Calculated properties

Formula & Symmetry & System & Theory & Remark & Result & lab value \\
\hline
NiCuSi & P63/mmc & (10-12) surface, no spin & r2SCAN meta-GGA & - & work function φ 4.93 eV & - \\
α-germanium monosulfide & - & - & HSE06 with spin-orbit coupling where it matters, averaged at 300 K & - & average hole effective mass (HSE06) 0.99 m₀ & hole mass 1.59 m_e (orthorhombic layered, along b, 77 K, ARPES) \\
rhombohedral InZnSbTe & R3m & - & G0W0@r²SCAN (with r²SCAN's spin-orbit coupling added) & - & smallest direct bandgap in single-shot GW (G₀W₀) with spin–orbit effects 0.87 eV; computed E$_g$,dir − E$_g$ (G0W0+SOC) 0.00 eV & - \\
trigonal Ta$_3$MgN$_4$ & P-3m1 & - & r2SCAN meta-GGA & - & heat of formation -1.22 eV/atom & - \\
tetragonal La$_5$AsS$_4$ & I4/mmm & - & r²SCAN with the coupling to phonons & - & Sommerfeld constant from r2SCAN with any spin-orbit coupling correction included 14.80 mJ/(mol K²) & - \\
hexagonal RuCo$_3$Re$_4$ & P-6m2 & - & r²SCAN, with independent particles & - & film k at 248 nm 3.55; film n at 248 nm 1.64 & - \\
tetragonal TiMg$_3$O$_3$N & P4/mmm & - & r2SCAN meta-GGA & - & largest site-resolved magnetic moment 0.30 μ_B; saturation magnetisation μ_0M_s 0.00 T; spin polarization ratio at the Fermi energy (absolute value) 0.00 %; energetic preference for ferromagnetism over the lowest-lying alternative ordering -12 meV per magnetic atom & - \\
monoclinic MoTaTi & C2/m & - & r2SCAN meta-GGA & - & mass per unit volume 10.76 g/cc; energy above the lowest-energy combination of other phases 7 meV/atom; cohesive energy 6.22 eV/atom; density of states at the Fermi level 0.91 per eV per atom & - \\
tetragonal Al$_5$Zr$_2$Si & P4/mmm & - & r2SCAN meta-GGA & - & net magnetic moment μ 0.00 Bohr magnetons per atom & - \\
trigonal NbTi$_3$N$_4$ & P-3m1 & - & r2SCAN meta-GGA & - & net magnetic moment μ 0.00 Bohr magnetons per atom & - \\
orthorhombic Ti$_2$GaCu$_2$LiO$_8$ & Imm2 & - & r²SCAN+U & - & cell volume per atom 10.6 Å³/atom & - \\
GeSiN2 & P3m1 & (20-21) surface & r²SCAN+rVV10 & - & specific surface energy 0.97 J/m² & - \\
trigonal TaIn$_3$O$_6$ & P312 & - & r2SCAN meta-GGA & - & G 32 GPa; E 86 GPa & - \\
monoclinic InSe$_2$ & C2/m & - & ensemble Monte Carlo (on r²SCAN's valleys corrected by HSE06) & with imaginary phonons left out & average electron velocity over the first 50 nm at 20 kV/cm 0.89 10⁷ cm/s; drift velocity of electrons in an electric field of 20 kV/cm 0.99 10⁷ cm/s & - \\
monoclinic BeHg$_2$Te$_3$ & Cc & - & r2SCAN meta-GGA & - & heat of formation -0.27 eV/atom & - \\
monoclinic Pb$_3$GeS$_4$ & Pm & - & r2SCAN meta-GGA & - & cell volume per atom 25.6 Å³/atom & - \\
rhombohedral HfSc$_2$Li$_2$C$_2$O$_2$ & R-3m & - & r2SCAN meta-GGA & - & heat of formation -1.83 eV/atom & - \\
SrMgPtO4 & Pnma & - & r2SCAN meta-GGA & - & mass per unit volume 7.25 g/cc; energy above the lowest-energy combination of other phases 87 meV/atom; cohesive energy 4.93 eV/atom & - \\
Sc3Se4 & R-3m & - & r2SCAN meta-GGA & - & G 20 GPa; E 50 GPa & - \\
AgHgCdInS4 & I-4 & - & r²SCAN+rVV10, harmonic & - & lowest optical phonon frequency ω$_{opt}$(Γ) in r2SCAN (< 0 if imaginary) 28 1/cm; r2SCAN maximum zone-center phonon frequency without the nonanalytic correction 315 1/cm; ω$_{min}$ at cell-doubling q-points (r2SCAN, negative if imaginary) 23 1/cm; frequency of the most unstable phonon mode from r2SCAN (negative, or 0 if all modes are stable) 0 1/cm; phonon cutoff frequency from r2SCAN 332 1/cm; r²SCAN mean phonon frequency 168 1/cm & - \\
trigonal Y$_5$SrP$_2$S$_4$ & P-3m1 & - & r2SCAN meta-GGA & - & net magnetic moment μ 0.00 Bohr magnetons per atom & - \\
AlBi3O6 & #36 & - & r²SCANh & - & net magnetic moment μ 0.00 Bohr magnetons per atom & - \\
CdAlAsSe & P3m1 & - & r2SCAN meta-GGA & - & cell volume per atom 25.4 Å³/atom & - \\
Ga3AlP4 & Pmn21 & - & HSEsol, of the electrons alone, at long wavelengths & - & birefringence Δn 0.060; real part of the refractive index 2.917 & - \\
Ti6CuAg2 & I4/mmm & - & r2SCAN meta-GGA & - & heat of formation -0.07 eV/atom & - \\
spinel zinc rhodium oxide & - & - & Meep, on r²SCAN with the gap of HSE06 & - & extinction ratio of the wire-grid polariser at a wavelength of 193 nm 10.3 dB; wire-grid polarizer transmittance at 193 nm 20 % & - \\
tetragonal CdAg$_2$GeO$_4$ & I-4 & - & r2SCAN meta-GGA & - & width of the photon-energy range with indefinite permittivity 0.00 eV; C* value in CIELAB colour space 1; CIELAB lightness 48; a* 0.00; b* value -1; planar-surface α$_s$ 83 % & - \\
trigonal K$_2$C$_6$F & P-3m1 & - & r2SCAN meta-GGA & - & B$_0$ 79 GPa & - \\
In2S3 & P3112 & temperature: 300 & r2SCAN meta-GGA & - & maximum directional lattice thermal conductivity at 300 K from the Boltzmann transport equation with r2SCAN 0.89 W/(m K); direction-averaged phonon thermal conductivity of the isotopically pure crystal at 300 K from the Boltzmann transport equation with r2SCAN 0.86 W/(m K); four-phonon (4ph) share of scattering among the phonons responsible for heat transport at 300 K from the Peierls–Boltzmann equation in r2SCAN 11.7 %; cutoff MFP giving half of the total lattice thermal conductivity at 300 K by the BTE with the r2SCAN meta-GGA 13.8 nm; lattice thermal conductivity κ$_a$ at 300 K from r2SCAN BTE calculations 0.89 W/(m K); lattice thermal conductivity along the b axis at 300 K (BTE, r2SCAN) 0.89 W/(m K) & - \\
hexagonal Hf$_4$B$_2$BiS & P-6m2 & - & r2SCAN meta-GGA & - & B$_0$ 133 GPa & - \\
trigonal Be$_2$CaAs$_2$ & P-3m1 & - & r2SCAN meta-GGA & - & mass per unit volume 3.92 g/cc; energy above the lowest-energy combination of other phases -105 meV/atom; cohesive energy 3.84 eV/atom & - \\
hexagonal In$_3$BO$_3$ & P6$_3$/m & - & r²SCAN+rVV10 & - & net magnetic moment μ 0.00 Bohr magnetons per atom & - \\